formula  symmetry  case  theory  remark  result  measured
(110) HfSiTe4 surface  Cmc21, orthorhombic  t_film = 3.8 Å  DFT-PBE  -  CBM depth below vacuum 3.67 eV  -
(001) anti-rutile dititanium nitride surface  -  t_film = 4.6 Å  DFT-PBEsol  -  near-Fermi-level density of states (DOS, window half-width ≈ 0.2 eV) 1.084 states/eV per atom  -
Al5GaP3Sb3  P1, triclinic  neutral Ga antisite on the P site (GaP) (next to 2 Al and 2 Ga), 24 atoms per supercell, pure elements as reference  DFT (LDA)  doubtful  formation energy 1.58 eV  -
ordered Hf0.5Zr0.5GeO4  P422, tetragonal  -  MACE-MPA-0 (machine-learned potential)  -  single-crystal elastic constant C44 59.58 GPa; Γ-point frequency of the computational cell's topmost phonon branch 744.7 1/cm; Poisson's ratio ν_H in the Hill approximation 0.349; longitudinal sound speed in the polycrystalline material 6.743 km/s; transverse wave speed c_T in a polycrystalline solid 3.248 km/s; Θ_D (elastic) 495.4 K  -
MoTaS4  P-6m2, hexagonal  Cl replacing S (ClS) (next to 3 Ta), doped with 6.25% chlorine and biaxially strained by -1% in the (0001) plane  rSCAN  -  near-Fermi-level density of states (DOS, window half-width ≈ 0.4 eV) 0.236 states/eV per atom  -
TaB  -  (001) film, about 8 Å thick, with W for the outermost Ta  DFT-PBEsol  -  vacuum work function 4.26 eV  -
ScHgGaO4  R3m  (11-20) surface, 5.0 Å film  DFT (LDA)  -  ionization potential (IP) 7.05 eV  -
CoRe3  -  (10-10)-oriented film, film thickness ~9 Å  DFT (LDA)  -  vacuum work function 5.00 eV  -
Ge2As2Te5  P-3m1, trigonal  neutral As vacancy (VAs), 36 atoms per supercell, pure elements as reference  MS2  doubtful: it includes the strain energy of another functional's geometry  formation energy 0.75 eV  -
L12 Pt3Mn  -  -  DFT-PBEsol  -  near-Fermi-level density of states (DOS, window half-width ≈ 0.4 eV) 0.831 states/eV per atom; spin polarization around the Fermi energy 31.32 %; maximum atom-resolved spin moment 3.804 μ_B  ordered moment = 3.6 μB (for Mn, 77 K, neutron diffraction with magnetization)
Pt2Ge  P31m, trigonal  Sb replacing Ge (SbGe) (site 2 of 2), site fraction 1/9  WC  doubtful: it includes the strain energy of another functional's geometry  substitution energy 1.07 eV  -
GeBr2  -  sheet  DFT-HSE06  -  ionization potential (IP) 6.93 eV  -
(001) Cd2P3I surface  C2/c, monoclinic  t_film = 3.7 Å  DFT-PBEsol  -  CBM depth below vacuum 3.68 eV  -
ordered Sn0.25Si0.75  I-42d, tetragonal  -  DFT-PBE  doubtful: the cell and its end members may not have kept one structure  mixing enthalpy (reference states: Sn and Si, both in space group I41/amd) 112.6 meV per atom  -
GeGa2Te4  R3m, rhombohedral  -  DFT (LDA)  doubtful: it includes the strain energy of another functional's geometry  heat of formation -0.17 eV per atom  -
ordered Ta0.5Nb0.5Br2.5Cl1.5  P1, triclinic  -  DFT-PBE  -  m_e* 1.86 m_e  -
K2TaNbO6  Fm-3m  -  DFT-PBEsol  -  heat of formation -2.70 eV per atom  -
ordered Cd0.2Hg0.8Te  R3m, rhombohedral  -  DFT-PBEsol  without LO-TO splitting  maximum zone-center phonon frequency (no LO-TO splitting) 148 1/cm  Cd0.2Hg0.8Te (alloy, F-43m): highest zone-centre phonon = 151.5 cm⁻¹ (film, 300 K, far-infrared reflectivity)
(110) Zn2HfBa surface  P4/mmm, tetragonal  t_film = 9.9 Å  rev-vdW-DF2  -  vacuum work function 2.76 eV  -
(100) costibite cobalt antimony sulfide surface  -  t_film = 8.9 Å  DFT-r2SCAN  -  near-Fermi-level density of states (DOS, window half-width ≈ 0.2 eV) 0.522 states/eV per atom  -
HfZrTi2Si8  Cm  Mg substituting for Ti, 1 in 4  PET-OMat-S (machine-learned potential)  -  substitution energy 2.69 eV  -
ordered GaSe0.5S0.5  R3m, rhombohedral  ultrathin sheet, 4-layer-thick film  PET-OMat-S+D3(BJ) (machine-learned potential)  -  cleavage energy E_cl 0.31 J m⁻²  -
(010) NiPdSi2 surface  P21/m, monoclinic  t_film = 8.5 Å  DFT-PBEsol  -  mean distance to the closest neighbouring atom 2.284 Å; slab thickness d between the centres of the outermost atoms 6.630 Å; separation of the closest pair of atoms 2.206 Å  -
(110) chalcopyrite copper indium sulfide surface  I-42d, tetragonal  t_film = 7.9 Å  PBE+D3  doubtful: it includes the strain energy of another functional's geometry  γ_surf 0.66 J m⁻²  -